Q: What does HSE06 give for AcBO$_3$ (P2$_1$/m)?
A: The calculated bandgap is 6.10 eV.

Q: What does r²SCAN give for Zr5Ti3Ge4O24 (C2)?
A: The V/N is 10.4 Å^3/atom.

Q: What does r²SCAN give for Ca$_4$TiN$_4$ (P$\bar{1}$)?
A: The V/N is 15.7 Å^3/atom.
In experiments on it, the volume is 15.77 Å³/atom (diffraction).

Task: estimate the r²SCAN result for Tl$_3$In$_2$F$_7$ (P312).
Answer: r2SCAN starting-point direct band gap 2.49 eV

Q: What does r2SCAN+rVV10 give for LaPdH4 (P-6)?
A: The V/N is 12.0 Å^3/atom.

Q: What does PBEsol with the coupling to phonons give for Ta2Be (I4/mcm)?
A: The electronic heat capacity coefficient γ$_{el}$ is 8.89 mJ/(mol K²).

Task: estimate the PBE result for Nb$_2$PI$_2$ (P$\bar{3}$m1).
Answer: formation enthalpy -0.56 eV/atom

Q: What does Boltzmann equation in PET-MAD, on a structure that the potential relaxed and DFT didn't give for Ac$_6$MoO$_{12}$ (R$\bar{3}$) (temperature: 300)?
A: The relative weight of the Wigner coherence term in κ$_{lat}$ at 300 K (BTE with an ML interatomic potential) is 13 %, the Γ$_{4ph}$/Γ$_{total}$ of heat-carrying modes (300 K, BTE, ML potential) is 4 % and the phonon MFP at 50% of cumulative κ$_L$ at 300 K from the Boltzmann transport equation with an MLIP is 53.8 nm.

Task: estimate the r²SCAN result for LaCu$_2$ (P6/mmm).
Answer: V/N 20.6 Å^3/atom
As measured, it has a volume of 20.81 Å³/atom (diffraction).

Task: estimate the linear response in r2SCAN result for RaBaPt$_2$ (P$\bar{6}$m2).
Answer: EPC constant λ calculated with r2SCAN 0.11

Q: What does Boltzmann equation in PET-MAD, on a structure that the potential relaxed and DFT didn't give for ZnCoRhO$_4$ (Imma) (temperature: 300)?
A: The relative weight of the Wigner coherence term in κ$_{lat}$ at 300 K (BTE with an ML interatomic potential) is 1 %, the Γ$_{4ph}$/Γ$_{total}$ of heat-carrying modes (300 K, BTE, ML potential) is 6 % and the phonon MFP at 50% of cumulative κ$_L$ at 300 K from the Boltzmann transport equation with an MLIP is 166.8 nm.

Task: estimate the HSE06+D3 result for antimony(III) fluoride (Imm2).
Answer: net spin moment 0.00 μB/atom

Task: estimate the HSE06 result for barium monoferrite (BaFe2S4) (I4/m).
Answer: calculated minimum direct band gap 2.60 eV

Q: What does phonons alone in r2SCAN, at 300 K give for Li$_5$BCH$_2$ (P$\bar{6}$m2)?
A: The r2SCAN electron mean free path at 300 K is 13.3 nm.

Task: estimate the r2SCAN+rVV10 result for TlIBr2 (R-3m).
Answer: V/N 33.7 Å^3/atom

Task: estimate the optB86b-vdW result for NaPa$_3$O$_8$ (C2/m).
Answer: mass density 8.89 g/cm^3